Formula  Space group  System  Functional  Remark  Result  measured
α-Al2O3  No. 167  aluminum-site chromium (CrAl)  DD-RSH-CAM  further charges may be stable; this method failed its lab check on such levels  (-/2-) CTL below the CBM 0.60 eV  -
triclinic F2MnO  No. 2  -  r2SCAN+U+rVV10  -  electric field gradient (EFG) Vzz at manganese nuclei 5.16 ×10²¹ V/m²; η of the EFG at Mn 0.04; absolute value of the nuclear quadrupole coupling constant of manganese 41.2 MHz; highest nuclear quadrupole resonance frequency of manganese 12.3 MHz; electric field gradient (EFG) Vzz at oxygen nuclei 14.3 ×10²¹ V/m²; η of the EFG at O 0.04  -
AgBiSnS3  P21/m  -  r2SCAN with spin–orbit coupling  The undoped crystal's own electrons and holes change the coefficient by 10 μV/K or more up to 10¹⁸ per cm³ at 900 K, and the second set's often at heavier doping and lower temperature too. Those values hang on the gap, and on giving electrons and holes the same relaxation time. r2SCAN usually makes a gap too narrow. HSE06 gives these bands a gap of 1.23 eV  Seebeck coefficient S (undoped, DOS scattering, 900 K) 11 uV/K  -
tetragonal OSeTh  No. 129  r2SCAN-optimized structure  G0W0 from r2SCAN, plus r2SCAN's shift by spin-orbit coupling  -  calculated band gap 1.76 eV  band gap 1.65 eV (single crystal, single-crystal optical absorption)
monoclinic Na3O6Rb2Re  No. 12  oxygen-site fluorine (FO), Wyck. 4i, x/a = 0.3, y/b = 0, z/c = 0.67  r2SCAN with HSE06 band edges  further charges may be stable  classical activation barrier to radiationless hole capture at a centre of charge 0 0.47 eV  -
monoclinic Cu2Te3  No. 12  -  r2SCAN+rVV10  -  spectral extent of optical hyperbolicity 0.02 eV  -
MnRh4Ir  Cmmm  -  r2SCAN with spin–orbit coupling  -  magneto-crystalline anisotropy energy density K_MCA 1.51 MJ/m³; magnetocrystalline energy 0.78 meV per magnetic atom; magnetic anisotropy field HK 14 T; κ (magnetic hardness) 4.99; theoretical (BH)_max 15 kJ/m³  -
In0.4375Al0.5625As0.5P0.5/In0.875Ga0.125P on In0.875Ga0.125P(001)  -  -  HSE06 with spin–orbit coupling  -  conduction band step from the first layer to the second layer -0.488 eV  -
Ba6SnNb4O18  R-3m  Ti on Nb's site, site 6c at 0 0 0.28, in the growth that favours it most  r2SCAN with HSE06 band edges  -  formation energy in the -1 charge state with the Fermi level at the valence band maximum 2.46 eV  -
Amm2 KNbO3(100)/I-42m Ag2ZnSnS4(001) heterojunction  -  -  r2SCAN+rVV10 with HSE06 band edges  -  valence band step from the substrate to the film -1.80 eV; conduction band step from the substrate to the film 0.16 eV  -
rhombohedral Cl2SiY2  No. 166  -  r2SCAN+rVV10 shifted to the HSE06 gap  -  direct optical absorption coefficient α at λ = 589 nm 37 per μm  -
α-F2HK  No. 140  potassium self-interstitial (K(i)), growth conditions most conducive to defect formation  r2SCAN with HSE06 band edges  -  formation energy with the Fermi level at midgap 1.35 eV  -